Simulation summary

Compound & Symmetry & Case & Method & Remark & Result & lab value \\
\hline
tetragonal aurous chloride (AuCl) & I41/amd, tetragonal & start: r²SCAN & G0W0@r2SCAN & - & G0W0-corrected r2SCAN minimum direct band gap 2.76 eV; direct QP gap minus fundamental QP gap (G_0W_0 from r2SCAN) 0.00 eV & - \\
rhombohedral SrSn2As2 & R-3m, rhombohedral & - & HSE06 & - & total magnetic moment per atom 0.00 μ_B/atom & - \\
hexagonal Nb4AlGeC2 & P-6m2, hexagonal & - & r2SCAN & - & r2SCAN resistivity of a square wire of width 8 nm at 300 K 25.1 μΩ cm & - \\
MoReB2 & I41md & - & time-dependent LDA & - & main EELS peak energy (TDDFT) 27.8 eV & - \\
tetragonal SrCaInN & P4/nmm, tetragonal & - & r2SCAN+rVV10 & - & total magnetic moment per atom 0.00 μ_B/atom & - \\
monoclinic BeCN2 & Cm, monoclinic & - & r2SCAN & - & me* 1.30 m_e & - \\
trigonal Mg2Al2PbC2 & P-3m1, trigonal & - & r2SCAN+rVV10 & - & crystal density 5.31 g cm⁻³; E_hull (compound itself excluded from the hull) 42 meV atom⁻¹; cohesive energy per atom 4.37 eV/atom; total DOS at the Fermi energy 0.10 per eV per atom & - \\
orthorhombic K4CuO2I & Ama2, orthorhombic & - & r2SCAN & - & ΔEf -1.25 eV/atom & - \\
tetragonal Ti2H3 & P-4m2, tetragonal & - & phonons alone in PBEsol, at 300 K & - & electronic mean free path ℓ at T = 300 K 4.7 nm & - \\
Be4B2C & P-3m1 & - & r2SCAN & - & total magnetic moment per atom 0.00 μ_B/atom & - \\
monoclinic Ra2LaI2Br5 & P21/m, monoclinic & - & r2SCAN+rVV10 & - & average volume per atom 36.8 Å3/atom & - \\
ScMoN2 & P63/mmc & - & r2SCAN & - & crystal density 6.71 g cm⁻³; E_hull (compound itself excluded from the hull) 131 meV atom⁻¹; cohesive energy per atom 6.04 eV/atom; total DOS at the Fermi energy 0.76 per eV per atom & - \\
orthorhombic PbLaCuSe2S & Cmcm, orthorhombic & - & r2SCAN+rVV10 & - & calculated VBM–CBM gap 1.63 eV & - \\
rhombohedral IGZO (ZnInGaO4) & R3m, rhombohedral & - & r2SCAN & - & average volume per atom 11.6 Å3/atom & - \\
orthorhombic zinc diselenite (ZnSe2O5) & Pbcn, orthorhombic & - & r2SCAN & - & crystal density 4.69 g cm⁻³; E_hull (compound itself excluded from the hull) -6 meV atom⁻¹; cohesive energy per atom 3.61 eV/atom & - \\
ilmenite-type zinc metasilicate & - & - & HSE06 & - & ΔEf -2.26 eV/atom & ZnSiO3 (phase not stated): formation enthalpy = -1260 kJ/mol (298 K) \\
Na5H(OH)4 & C2 & - & r2SCAN & - & total magnetic moment per atom 0.00 μ_B/atom & - \\
trigonal rubidium tellurite (Rb2TeO3) & P-3, trigonal & - & r2SCAN & - & calculated Kane parameter Ep for the transition across the lowest direct bandgap 0.57 eV & - \\
orthorhombic Mo2BH & Cmcm, orthorhombic & - & r2SCAN & - & total magnetic moment per atom 0.00 μ_B/atom & - \\
tetragonal UHf3C4 & I4/mmm, tetragonal & - & r2SCAN & - & crystal density 12.90 g cm⁻³; E_hull (compound itself excluded from the hull) 25 meV atom⁻¹; cohesive energy per atom 7.73 eV/atom; total DOS at the Fermi energy 0.45 per eV per atom & - \\
monoclinic Nb2O3Br3 & C2, monoclinic & - & r2SCAN+rVV10 & or more & electron effective mass in the heaviest direction 50 m_e & - \\
monoclinic Cs2Li2ZrTe4 & C2/m, monoclinic & - & r2SCAN & - & ion-clamped dielectric constant 6.93; frequency of the lowest-lying optical mode 44 cm-1; highest phonon frequency at Γ with the non-analytical term correction 354 cm-1; maximum refractive index n over all polarization directions 2.96; maximum principal value of the zirconium Born effective charge tensor 8.57 e & - \\
monoclinic hafnium tritelluride (HfTe3) & P21/m, monoclinic & - & r2SCAN+rVV10 & - & charge-current spin polarization Pj (majority spin positive) 0.0 %; root-mean-square Fermi speed ⟨v_F²⟩^(1/2) 6.90 10⁵ m/s; minimum plasma frequency over all directions 0.79 eV; ρλ product 30.1 10⁻¹⁶ Ω m²; best-axis ρλ product 13.7 10⁻¹⁶ Ω m²; ρλ along the worst axis 320.7 10⁻¹⁶ Ω m² & - \\
orthorhombic Au2GeS3 & Cmc21, orthorhombic & - & r2SCAN & - & calculated VBM–CBM gap 1.24 eV & - \\
rhombohedral Sn3SF4 & R3, rhombohedral & - & r2SCAN & - & crystal density 4.82 g cm⁻³; E_hull (compound itself excluded from the hull) 119 meV atom⁻¹; cohesive energy per atom 3.84 eV/atom & - \\
rhombohedral LiSnP & R3m, rhombohedral & - & r2SCAN & - & ΔEf -0.37 eV/atom & - \\
orthorhombic K2NaSb & Cmcm, orthorhombic & element: Na & PBEsol, harmonic & - & wavenumber of the softest Γ-point optical mode from DFT-PBEsol (negative when imaginary) 39 cm-1; highest zone-centre vibrational frequency in PBEsol neglecting LO–TO splitting 239 cm-1; lowest phonon frequency at cell-doubling q-points (PBEsol, negative if imaginary) 34 cm-1; most negative imaginary-mode wavenumber calculated with the PBEsol functional (0 if none) 0 cm-1; maximum lattice vibrational frequency at the PBEsol level 242 cm-1; PBEsol mean phonon frequency ⟨ω⟩ 93 cm-1 & - \\
rhombohedral BiInSe3 & R3m, rhombohedral & - & HSE06+D3 & - & ΔEf -0.48 eV/atom & - \\
orthorhombic NaUVO6 & Cmcm, orthorhombic & - & r2SCAN+rVV10 & without LO-TO splitting & maximum zone-center phonon frequency (no LO-TO splitting) 1035 cm-1 & - \\
hexagonal Th3Si5N & P-62m, hexagonal & - & the learned potential PET-MAD, at its own relaxed structure and not DFT's & - & volume after relaxation with a machine learning potential 20.92 Å3/atom; E_f (MLIP energies, MLIP-relaxed geometries) -0.740 eV/atom; MLIP energy above competing phases (MLIP-relaxed structures) 114 meV atom⁻¹ & - \\
tetragonal germanium(II) telluride (GeTe) & I4mm, tetragonal & - & optB86b-vdW & - & average volume per atom 27.0 Å3/atom & GeTe (Fm-3m): volume = 27.16 Å³/atom (diffraction) \\
BaSrPt2 & P-6m2 & - & r2SCAN & - & E_hull (compound itself excluded from the hull) 16 meV atom⁻¹; total DOS at the Fermi energy 0.23 per eV per atom & - \\